MoCo2B4 (Immm, orthorhombic) by optB88-vdW -> mean atomic volume 8.3 Å^3/atom; vs measured: volume = 8.34 Å³/atom (diffraction)
Zn3GaN4 (P-43m, cubic) by GGA-PBEsol -> mean atomic volume 11.5 Å^3/atom
K2SF6 (Fm-3m, cubic) by PET-MAD-S 1.6 (machine-learned potential) -> mean atomic volume 14.9 Å^3/atom
Heusler VCo2Al by r²SCAN+rVV10 -> density of states within about 0.4 eV of the Fermi energy 0.363 states/eV per atom, spin polarisation of the electronic states near the Fermi level 89.43 %, maximum atom-resolved spin moment 1.108 μ_B; vs measured: ordered moment = 0.92 μB (for Co)
In2AlAs3 (Imm2) by r²SCAN -> theoretical min. direct gap 0.809 eV
NbPt (P2/m), on the lattice of NbCu by LDA (VWN) -> density of states within about 0.2 eV of the Fermi energy 0.521 states/eV per atom
ordered Mg0.25Cd0.75S (R3m, rhombohedral), -1.5% (10-10) biaxial strain by HSE06 (remark: without LO-TO splitting) -> highest optical phonon frequency at Γ 375 cm-1
SrPtO3 (Imma, orthorhombic), +2% (100) biaxial strain by r²SCAN -> elastic strain energy 9.805 meV per atom, direction-averaged in-plane stress σ_ip (positive for tension) 6.130 GPa
LiVF6 (C2/m, monoclinic), -2.4% uniaxial strain parallel to [001] by r²SCAN -> elastic strain energy 0.704 meV per atom, uniaxial tensile stress (negative in compression) -0.761 GPa
VRuCo2 (P4/mmm, tetragonal) by BEEF-vdW -> softest optical mode frequency at q = 0 (negative if unstable) 171.8 cm-1
SrPbSe2 (R-3m) by GGA-PBEsol -> formation energy per atom -1.29 eV per atom
SiGeTe2I2 (P-1, triclinic) by rVV10 (remark: doubtful: it relaxed to a cell whose proportions differ from the given one's by over 8%) -> K_0 20 GPa
TiN (titanium mononitride), +1.2% (111) biaxial strain by GGA-PBEsol -> density of states within about 0.2 eV of the Fermi energy 0.412 states/eV per atom, average v_F 7.130 10⁵ m/s, direction-averaged ω_p 7.804 eV, in-plane Drude plasma frequency 7.748 eV, c-axis Drude plasma frequency 7.916 eV, directionally averaged resistivity–mean free path product 6.013 10⁻¹⁶ Ω m²; vs measured: unstrained TiN (Fm-3m): plasma energy = 7 eV
Rb2SnZn2Te4 (C2/m, monoclinic) by GGA-PBEsol (remark: doubtful) -> static dielectric constant 20.1
Zr2Ti2PbGa (I4mm) by MACE-MPA-0 (machine-learned potential) -> softest optical mode frequency at q = 0 (negative if unstable) 71.72 cm-1
In4GaAs4P (Imm2, orthorhombic) by MACE-MPA-0 (machine-learned potential) -> longitudinal wave speed c_L in a polycrystal 4.134 km/s, transverse acoustic velocity v_T in polycrystalline form 2.157 km/s, Debye temperature from elastic constants 237.1 K